Compound	Space group	Case	experiment	Theory	Remark	Result
GeSi2	P-3m1	+2% biaxial strain in the (0001) plane, other dimensions held	-	Tersoff (force field)	-	softest optical mode frequency at q = 0 (negative if unstable) 109.7 1/cm
zincblende AlP	-	-	smallest direct gap 3.62 eV (zincblende, 300 K, excitonic gap, photoluminescence)	PBE0	-	calculated lowest direct band-gap energy E_dir 4.751 eV
HfZrO4	I4_1md	-	-	DFT (PBE)	without LO-TO splitting	ω_max(Γ) 757 1/cm
B1 ZrN	-	-	volume 11.99 Å³/atom (diffraction)	AM05	-	average volume per atom 12 Å^3/atom